DFT results

When rhombohedral ordered Mg$_{0.8}$Cd$_{0.2}$Se [R3m] is calculated with AM05, the computed minimum direct energy gap is 1.745 eV. When cotunnite (PbCl$_{2}$) is calculated with DFT (PBEsol), the unit-cell parameter a is 7.546 Å, the unit cell dimension b is 4.487 Å and the length of lattice vector c is 9.075 Å. As measured, it has a = 7.605 Å (compiled crystal data, on the paper's own axes). When the hexagonal Sc$_{2}$CuGeN$_{4}$(11$\bar{2}$0) surface [P$\bar{6}$m2] (5.1 Å film) is calculated with vdW-DF, the computed energy gap is 0.00 eV. We ran DFT (PBE) on B31 MnP and found that its density of states within about 0.2 eV of the Fermi energy is 0.516 states/eV per atom, its spin polarization around the Fermi energy is -49.24 % and its largest on-site spin moment is 1.478 Bohr magnetons. In the lab, MnP (Pnma) shows an ordered moment of 1.3 μB (for Mn). We ran DFT (PBEsol) on a neutral Te vacancy (site 4 of 4) in a sheet of BiSbSeTe2 (20-atom cell) and found that its computed largest gap near E$_{F}$ is 0.271 eV and its computed occupied-unoccupied gap is 0.271 eV. When trigonal Ge$_{2}$Sb$_{2}$S$_{5}$ [P$\bar{3}$m1] is calculated with HSE06@PBE, the computed minimum direct energy gap is 0.702 eV. We ran DFT (PBEsol) on Hf4Al2CN [P-3m1] and found that its density of states within about 0.4 eV of the Fermi energy is 0.339 states/eV per atom. When orthorhombic GaCl$_{2}$ (gallium chloride) [Pnna] is calculated with HSE06@PBE, the computed energy gap is 4.58 eV. We ran DFT (r2SCAN) on a 2D sheet of trigonal GeSSe [P3m1] (1 layer) (remark: doubtful) and found that its conduction band minimum below the vacuum level is 5.91 eV. When a neutral Ti-on-Sr antisite defect in cubic Sr$_{2}$TiMnO$_{6}$ (strontium titanium manganese oxide) [Fm$\bar{3}$m] (40-atom cell) is calculated with DFT (PBEsol) (remark: not the ground state; doubtful: the moment doesn't fit the electron count, so bands are partly filled on this k-mesh), the cell spin magnetic moment is 12.45 Bohr magnetons and the largest on-site spin moment is 2.718 Bohr magnetons. When a neutral O self-interstitial in anti-ThCr2Si2-type La$_{2}$BiO$_{2}$ (25-atom cell) is calculated with DFT (PBEsol), the maximum host-atom displacement is 0.396 Å. We ran hybrid DFT (HSE06) on trigonal In$_{3}$Al$_{3}$PAs$_{5}$ [P3m1] and found that its computed largest gap near E$_{F}$ is 1.286 eV and its computed occupied-unoccupied gap is 1.286 eV. When monoclinic CoPt$_{2}$NiSi$_{4}$ (cobalt platinum nickel silicide) [Pm] is calculated with DFT (PBE), the density of states within about 0.4 eV of the Fermi energy is 0.288 states/eV per atom. We ran DFT (PBEsol) on a neutral Si-on-C antisite defect (next to 1 Si and 3 W) in hexagonal WSiC$_{2}$ [P6$_{3}$mc] (32-atom cell, from the pure elements) and found that its formation enthalpy is 0.95 eV. When trigonal ordered YGa$_{2}$Sc$_{0.5}$Al$_{0.5}$N$_{4}$ [P3m1] is calculated with revTPSS, the average electron effective mass is 0.22 m0. We ran DFT (PBE) on the (110) surface of RuNiAl3 [I4mm] (4.4 Å film) and found that its mean distance to the closest neighbouring atom is 2.479 Å, its separation of the film's two opposite outermost atomic planes is 2.362 Å and its minimum nearest-neighbour distance is 2.445 Å. We ran DFT (PBE) on tetragonal In-Bi compound InBi [P4/nmm] and found that its mean atomic volume is 31.3 Å3/atom. Experimentally, InBi (P4/nmm) has a volume of 29.88 Å³/atom (diffraction). When a sheet of ZnPS3 [C2/m] (2 layers) is calculated with r²SCAN+D3(BJ), the conduction band minimum below the vacuum level is 3.60 eV. We ran PET-OMat-S (machine-learned potential) on trigonal GaAlNP [P3m1] and found that its mean atomic volume is 15.9 Å3/atom. When the rhombohedral CdSnSeTe(11$\bar{2}$0) surface [R3m] (4.3 Å film) is calculated with DFT (PBEsol), the IP is 5.08 eV. When orthorhombic ordered Hf$_{0.5}$Ti$_{0.5}$Si$_{2}$ [Amm2] is calculated with DFT (PBE), the mean atomic volume is 15.4 Å3/atom. When Ge substituting for As in LiBeAs [P4/nmm] (1 in 8) is calculated with PET-OMat-S (machine-learned potential), the energy of substitution is 1.35 eV. We ran HSE06@PBE on the monoclinic SnGeSiN$_{4}$(010) surface [P2$_{1}$/m] (4.7 Å film) and found that its computed energy gap is 1.06 eV. We ran DFT (PBE) on the fcc Ni(111) surface (12.2 Å film) and found that its density of states within about 0.2 eV of the Fermi energy is 1.802 states/eV per atom, its spin polarization around the Fermi energy is -80.89 % and its largest on-site spin moment is 0.673 Bohr magnetons. We ran PW91 on the (110) surface of IrCo2Ni [Pmmm] (4.2 Å film) (remark: not the ground state) and found that its total magnetic moment per atom is 1.28 μB per atom. We ran DFT-LDA on a thin (11$\bar{2}$0)-oriented layer of YB$_{2}$ (yttrium boride) (about 10 Å thick, with Zr for the outermost Y) and found that its density of states within about 0.2 eV of the Fermi energy is 0.602 states/eV per atom. We ran hybrid DFT (HSE06) on a 2D sheet of BiSbI$_{6}$ and found that its computed energy gap is 2.94 eV. When orthorhombic Hf-Al compound HfAl$_{3}$ [Fmmm] is calculated with DFT (PBE), the mean atomic volume is 17.2 Å3/atom. We ran DFT (PBE) on rhombohedral MgHfO$_{3}$ (magnesium hafnium oxide) [R3c] and found that its mean high-frequency relative permittivity is 4.048, its orientationally averaged refractive index in the long-wavelength limit is 2.012 and its linear birefringence (e-ray index minus o-ray index) is -0.021. We ran SevenNet-l3i5 (machine-learned potential) on HfNbB4 [Immm] and found that its mean atomic volume is 9.6 Å3/atom. When 4H hexagonal Ag is calculated with DFT-LDA, the mean atomic volume is 16.0 Å3/atom. Experiment gives Ag (P63/mmc) a volume of 18.04 Å³/atom (diffraction). We ran DFT (PBE) on the alpha-cristobalite-like CO$_{2}$(100) surface (10.2 Å film) and found that its mean distance to the closest neighbouring atom is 1.323 Å, its separation of the film's two opposite outermost atomic planes is 11.12 Å and its minimum nearest-neighbour distance is 1.184 Å.